First-principles data

Heusler MnCo$_{2}$Ge / DFT (PBE) / density of states within about 0.2 eV of the Fermi level: 0.327 states/eV per atom / mean Fermi velocity: 5.080 10⁵ m/s / spin polarisation near the Fermi level: 95.88 % / largest spin moment on one atom: 3.058 μB / Drude plasma energy (mean over directions): 4.512 eV / resistivity times mean free path, ρλ (mean over directions): 13.22 10⁻¹⁶ Ω m² [experiment: ordered moment = 3.25 μB (for Mn, XMCD)]
TaNbCN [Cm, #8], under 4.5 GPa / DFT (PBE) / density of states within about 0.2 eV of the Fermi level: 0.514 states/eV per atom / mean Fermi velocity: 3.404 10⁵ m/s
In$_{2}$GaSeS$_{3}$ [P3m1, #156], under 4.5 GPa / PBE+D3 / density of states within about 0.2 eV of the Fermi level: 0.443 states/eV per atom
BaSrCoNiO$_{5}$ [Pmmm, #47], under 8 GPa / r2SCAN meta-GGA / density of states within about 0.2 eV of the Fermi level: 0.640 states/eV per atom / spin polarisation near the Fermi level: -86.96 % / largest spin moment on one atom: 2.650 μB
B2 NiAl [Pm-3m], -1% uniaxial strain along [110] / DFT (PBE) / density of states within about 0.2 eV of the Fermi level: 0.424 states/eV per atom / mean Fermi velocity: 6.901 10⁵ m/s / energy relative to the unstrained cell: 0.950 meV/atom / uniaxial stress, positive in tension: -2.266 GPa
Ni$_{3}$Sn$_{2}$Sb$_{2}$ [C2/m, #12], -1% (100) biaxial strain / DFT (PBEsol) / density of states within about 0.2 eV of the Fermi level: 0.421 states/eV per atom / energy relative to the unstrained cell: 2.054 meV/atom / mean in-plane stress, positive in tension: -1.769 GPa
VMoN$_{2}$ [P6$_{3}$/mmc, #194], +1.6% equibiaxial strain in (0001), other strain components zero / DFT (PBE) / density of states within about 0.2 eV of the Fermi level: 0.331 states/eV per atom / energy relative to the unstrained cell: 10.98 meV/atom / mean in-plane stress, positive in tension: 11.54 GPa
HfNb$_{2}$TiC$_{4}$ [C2/m, #12], -1.5% equibiaxial strain in (100), other strain components zero / DFT-LDA / density of states within about 0.2 eV of the Fermi level: 0.308 states/eV per atom / energy relative to the unstrained cell: 11.48 meV/atom / mean in-plane stress, positive in tension: -11.68 GPa
CoPtSi$_{2}$ [Pmc2$_{1}$, #26], +2.25% equibiaxial strain in (001), other strain components zero / vdW-DF-cx / density of states within about 0.2 eV of the Fermi level: 0.208 states/eV per atom
ScTaP$_{2}$ [P$\bar{3}$m1, #164], +1% (0001) biaxial strain / DFT (PBE) / density of states within about 0.2 eV of the Fermi level: 0.327 states/eV per atom
cubic Rb$_{3}$Bi, lattice fixed to that of Cs$_{3}$Bi / WC (remark: doubtful) / density of states within about 0.2 eV of the Fermi level: 0.046 states/eV per atom
Ir3Co3Al2 [P-6m2] / DFT (PBEsol) / density of states within about 0.2 eV of the Fermi level: 1.421 states/eV per atom / spin polarisation near the Fermi level: -47.57 % / largest spin moment on one atom: 1.049 μB
AgGaSSe [P$\bar{6}$m2, #187] / rVV10 / density of states within about 0.2 eV of the Fermi level: 0.490 states/eV per atom
Ta$_{2}$NbSi$_{6}$ [C222, #21], under uniaxial strain of -1.2% in the [010] direction / r2SCAN meta-GGA / density of states within about 0.2 eV of the Fermi level: 0.328 states/eV per atom
SrPd2AsBi [I4mm], on the lattice of SrPd2AsSb / LAK / density of states within about 0.2 eV of the Fermi level: 0.370 states/eV per atom
CoAgAl$_{2}$ [P4/mmm, #123] / rVV10 / density of states within about 0.2 eV of the Fermi level: 0.306 states/eV per atom / mean Fermi velocity: 6.681 10⁵ m/s / spin polarisation near the Fermi level: 13.25 % / largest spin moment on one atom: 0.577 μB